* GeSiN$_{2}$O (space group No. 8): PET-MAD-S 1.6 (machine-learned potential) volume 12.9 Å³/atom
* Tl$_{3}$AsSe$_{2}$S (space group No. 8): GW (G0W0@PBEsol) calculated smallest direct gap 0.774 eV
* iron(III) titanate (Fe$_{2}$TiO$_{5}$) (space group No. 36), +3% uniaxial deformation along [100], cell otherwise fixed: PET-OMat-S (machine-learned potential) strain energy E$_{s}$ 8.275 meV per atom, σ$_{uniaxial}$ (tensile > 0) 7.185 GPa
* tantalum monophosphide (TaP) (space group No. 187): PET-OMat-S (machine-learned potential) volume 15.9 Å³/atom
* L12 AgPt$_{3}$: PBE DOS within ~0.2 eV of E$_{F}$ 0.943 states/eV per atom, modulus of rigidity (Hill average) 62.88 GPa, E$_{Hill}$ 171.0 GPa, elastic stiffness c11 259.7 GPa, elastic stiffness c12 175.5 GPa, elastic stiffness c44 82.31 GPa
* AlB$_{3}$N$_{4}$ (space group No. 6), +2% uniaxial deformation along [100], cell otherwise fixed: HSE06@PBE calculated smallest direct gap 5.035 eV
* strontium monoxide (SrO) (space group No. 225), at the lattice parameters of BaO: PBEsol electron band mass 0.30 m0 [observed: unstrained SrO (phase not stated): electron mass = 0.54 m_e (600 to 700 K, Hall mobility)]
* Fe$_{2}$Co$_{3}$Ni$_{2}$ (space group No. 107): MEAM (force field) volume 11.3 Å³/atom
* Ta$_{2}$NbMoSe$_{8}$ (space group No. 44), +2.4% equibiaxial strain in (010): PBE+D3(BJ) volume 21.7 Å³/atom
* CoCuRh4O8 (space group F-43m), -2.25% axial strain in the [001] direction: PET-OMat-S (machine-learned potential) volume 11.2 Å³/atom
* Nb$_{2}$CN (space group No. 123), +1% equibiaxial strain in (001): r²SCAN (remark: doubtful) strain energy E$_{s}$ 4.514 meV per atom
* O3-type sodium thiochromite: PBEsol modulus of rigidity (Hill average) 39.05 GPa, E$_{Hill}$ 97.62 GPa, elastic stiffness c11 139.8 GPa, elastic stiffness c12 37.24 GPa, elastic stiffness c13 36.68 GPa, elastic stiffness c33 94.71 GPa
* HfTi$_{2}$N$_{3}$ (space group No. 139): LDA (remark: doubtful: it includes the strain energy of another functional's geometry) E$_{f}$ -2.14 eV per atom
* tantalum(IV) carbide (TaC) (space group No. 194), wurtzite starting geometry: MACE-MPA-0 (machine-learned potential) modulus of rigidity (Hill average) 67.85 GPa, E$_{Hill}$ 188.5 GPa, ΔE relative to the B1 phase 181.1 meV per atom [observed: TaC (B1, Fm-3m): shear modulus = 220 GPa (300 K); TaC (Fm-3m): Young's modulus = 538 GPa (preferred value)]
* Ni$_{3}$In$_{2}$Sb$_{2}$ (space group No. 8), +1.5% equibiaxial strain in (010): PET-OMat-S (machine-learned potential) strain energy E$_{s}$ 3.287 meV per atom, average in-plane stress (tensile positive) 1.862 GPa
* LiFe$_{6}$Ge$_{4}$ (space group No. 166), +0.75% equibiaxial strain in (0001): PBEsol strain along the (0001) plane normal -0.452 %
* Sc$_{8}$AlGaN$_{10}$ (space group No. 166): PET-OMAD-S (machine-learned potential) volume 10.7 Å³/atom
* Zr2TiSiO8 (space group Cmm2): LDA (remark: doubtful: it includes the strain energy of another functional's geometry) E$_{f}$ -3.42 eV per atom
* indium monoantimonide (InSb), at the lattice parameters of GaSb: HSE06 calculated smallest direct gap 1.178 eV [observed: unstrained InSb (F-43m): band gap = 0.16 eV]
* Hf$_{3}$Ti$_{2}$Ga$_{3}$ (space group No. 193): r²SCAN (remark: doubtful: the average over energy may be far from the value at the Fermi level itself, and can even change the other way) DOS within ~0.4 eV of E$_{F}$ 0.780 states/eV per atom
* beta-lithium aluminide: PBE+D3(BJ) min. optical phonon freq. at Γ (imag. as negative) 289.7 1/cm
* PbSrTi$_{2}$O$_{6}$ (space group No. 99): GW (G0W0@PBE) calculated band-gap energy 3.31 eV [observed: Pb0.5Sr0.5TiO3 (alloy): optical gap = 3.55 eV (film)]
* 3C-SiC (space group F-43m), -2.4% uniaxial strain along [001]: LDA min. optical phonon freq. at Γ (imag. as negative) 803.1 1/cm
* TiAu$_{2}$ (space group No. 139), (001) biaxial strain, ε$_{∥}$ = +1.6%, ε$_{⊥}$ = 0: PBE DOS within ~0.2 eV of E$_{F}$ 0.579 states/eV per atom, average v$_{F}$ 2.177 10⁵ m/s, spin polarisation near the Fermi level 41.76 %, largest single-site spin moment (m$_{max}$) 0.269 μ_B